Task: estimate the DFT-r2SCAN result for CrPt2Pd in P4/mmm.
Answer: formation energy -0.28 eV per atom

Q: What does r2SCAN+D3(BJ) give for HgWO4 (mercury(II) tungstate) in C2/c?
A: The mean electronic relative permittivity is 4.776 and the long-wavelength refractive index (mean over directions) is 2.186.

Q: What does PET-OMAD-S (machine-learned potential) give for ordered Sn0.25Ge0.375Si0.375 in Pm?
A: The formation energy is 0.08 eV per atom.

Q: What does SCAN+rVV10 give for ordered ZnSn0.5Si0.5O3 in R3?
A: The theoretical smallest direct gap is 2.767 eV.

Task: estimate the r2SCAN-L result for PbPtO4 in I41md (on the lattice of SnPtO4).
Answer: theoretical smallest direct gap 0.780 eV

Task: estimate the DFT-PBEsol result for Al7NP3As3 in R3m (remark: doubtful: the gap is so narrow that the bands may be inverted).
Answer: electron effective mass 0.16 electron masses

Q: What does GFN1-xTB (tight binding) give for Ga2AlBAs4 in P3m1?
A: The shear modulus (Hill average) is 32.22 GPa, the Young's modulus (Hill average) is 84.63 GPa, the elastic constant C11 is 121.2 GPa, the elastic constant C12 is 58.50 GPa, the elastic constant C13 is 39.86 GPa and the elastic constant C33 is 161.9 GPa.

Task: estimate the DFT-PBEsol result for Pt2Pd2CoNi3 in C2/m.
Answer: density of states within about 0.4 eV of the Fermi level 1.405 states/eV per atom, spin polarisation near the Fermi level -53.53 %, shear modulus (Hill average) 97.69 GPa, Young's modulus (Hill average) 256.9 GPa, highest zone-centre vibration of the computed cell 272.4 cm⁻¹ and largest spin moment on one atom 1.968 μB

Task: estimate the DFT (LDA) result for MgZn4Se5 in I-4.
Answer: volume 22.6 Å³ per atom

Q: What does r2SCAN+rVV10 give for AcCuTeO6 in P312 (+1.2% shear strain between [11-20] and [0001])?
A: The largest spin moment on one atom is 1.035 μB, the energy relative to the unstrained cell is 0.381 meV/atom and the shear stress is 0.745 GPa.

Q: What does DFT-PBEsol give for TaCo2P2 in P-3m1 (on the lattice of ZrCo2P2)?
A: The resistivity from phonons at 300 K (in the basal plane) is 31.26 μΩ cm, the resistivity from phonons at 300 K (along c) is 22.66 μΩ cm, the electron-phonon coupling constant λ is 0.378 and the electrons' mean free path at 300 K is 5.248 nm.

Task: estimate the DFT-HSE06 result for In3As2S in P-3m1.
Answer: bulk modulus 72 GPa

Task: estimate the DFT-PBEsol result for Mg2ZnCd3S2Se4 in P1.
Answer: hole mass (harmonic mean over directions) 0.406 m_e, shear modulus (Hill average) 17.21 GPa, Young's modulus (Hill average) 46.76 GPa, highest zone-centre vibration of the computed cell 344.7 cm⁻¹, energy of mixing from MgCd2SSe2 and MgZn2SSe2 in the Cmc21 structure 2.862 meV/atom and Poisson's ratio (Hill average) 0.359

In the lab, Sn (I41/amd) shows a volume of 27.05 Å³/atom (diffraction).
Task: estimate the SevenNet-l3i5 (machine-learned potential) result for beta-tin.
Answer: volume 28.4 Å³ per atom

Q: What does DFT-HSE06 give for AuIn in Pnma?
A: The lowest optical phonon at the zone centre (negative if imaginary) is 37.02 cm⁻¹.

Task: estimate the DFT (LDA) result for Pt3Zn2Sb in P-3m1.
Answer: volume 15.8 Å³ per atom

Q: What does DFT (LDA) give for PbSi3CGe3 in Amm2 (remark: doubtful: it includes the strain energy of another functional's geometry)?
A: The formation energy is 0.44 eV per atom.

Task: estimate the r2SCANh result for ordered Sc0.5In0.5N in R3m (uniaxial strain ε = +0.75% along [0001]).
Answer: theoretical band gap 2.19 eV

Task: estimate the mBEEF result for FeN4 in P-1 (-3% biaxial strain in the (001) plane).
Answer: magnetic moment 0.00 μB per atom

Q: What does optB88-vdW give for MnNi5 in P2/m?
A: The density of states within about 0.4 eV of the Fermi level is 1.321 states/eV per atom, the spin polarisation near the Fermi level is -15.13 % and the largest spin moment on one atom is 3.169 μB.

Q: What does DFT-PBEsol give for IrPTe in P2_13?
A: The static dielectric constant is 23.8.

Task: estimate the DFT-HSE06 result for Y3AuZn2 in P4/mmm.
Answer: density of states within about 0.2 eV of the Fermi level 0.597 states/eV per atom, shear modulus (Hill average) 37.51 GPa, Young's modulus (Hill average) 95.33 GPa, elastic constant C11 104.3 GPa, elastic constant C12 56.89 GPa and elastic constant C13 49.32 GPa

Q: What does DFT-r2SCAN give for CdSiP2 in I-42d (+1% biaxial strain in the (100) plane) (remark: without LO-TO splitting)?
A: The highest zone-center phonon is 471 cm⁻¹.

Task: estimate the LDA+SOC result for Fe5Ni in P4/mmm (+3% uniaxial strain along [001]) (remark: not the ground state).
Answer: theoretical band gap 0.00 eV

Task: estimate the r2SCAN+D3(BJ) result for CaClI in C2/m (at 2 gigapascals).
Answer: lowest optical phonon at the zone centre (negative if imaginary) 43.26 cm⁻¹

Task: estimate the DFT-PBEsol result for Ti2SiC in P63/mmc.
Answer: density of states within about 0.2 eV of the Fermi level 0.374 states/eV per atom

In the lab, AgNCO (P21/m) shows a = 5.474, b = 6.378, c = 3.417 Å (neutron powder diffraction, on the paper's own axes). In the lab, unstrained AgNCO (P21/m) shows a density of 4 g/cm³ (293 K).
Task: estimate the r2SCAN+D3(BJ) result for AgNCO in P2_1/m ((001)-plane biaxial strain: +1%).
Answer: lattice constant a 3.328 Å, lattice constant b 6.213 Å, lattice constant c 5.558 Å, density 4.337 g/cm³, mean distance to the nearest neighbour 1.422 Å and shortest distance from N to its first shell of neighbours 1.198 Å

Q: What does TPSS give for Ta2VMo in Fm-3m?
A: The density of states within about 0.2 eV of the Fermi level is 1.275 states/eV per atom and the mean Fermi velocity is 4.915 10⁵ m/s.

Q: What does r2SCAN+D4 give for c-boron phosphide ([110]–[001] shear strain: +3%)?
A: The energy relative to the unstrained cell is 6.557 meV/atom and the shear stress is 6.088 GPa.

Q: What does MS-B86bl give for TaTi2AlB in P4/mmm?
A: The theoretical band gap is 0.00 eV.

Q: What does HSE12 give for BaCuAs2 in Cmcm ((001)-plane biaxial strain: -1%)?
A: The theoretical band gap is 0.00 eV.

Q: What does SCAN+rVV10 give for Mg6SO3Se2 in P1?
A: The theoretical smallest direct gap is 2.413 eV.